Y₄Li₂InGa (R-3m)
functional: DFT-PBEsol
V/N: 23.8 Å³/atom

Pb₃Zn₃Se₅Te (P3m1)
functional: DFT (LDA)
V/N: 29.2 Å³/atom

MgZnGa (I4mm)
functional: DFT-PBEsol
V/N: 17.6 Å³/atom

C₁₈H₁₂AuS₁₂ (P-1)
functional: rVV10
V/N: 12.8 Å³/atom
measured: volume 12.71 Å³/atom (9 K, diffraction)

SnWS4 (P-4m2)
functional: PET-OMat-S (machine-learned potential)
V/N: 21.3 Å³/atom

TiV₂NiSi₂ (R-3m)
functional: DFT-PBEsol
V/N: 15.2 Å³/atom

V₅CuFe₄ (P4/mmm)
functional: DFT (r2SCAN)
remark: doubtful: it relaxed to a cell whose proportions differ from the given one's by over 8%
V/N: 12.9 Å³/atom

Ta₅Ti₃ (Im-3m)
functional: DFT (r2SCAN)
V/N: 17.6 Å³/atom